C5H7N3OS (P-1): theory against experiment

Volume: calculated: r2SCAN+rVV10 9.57 Å³/atom | measured: 10.35 Å³/atom (293 K, diffraction)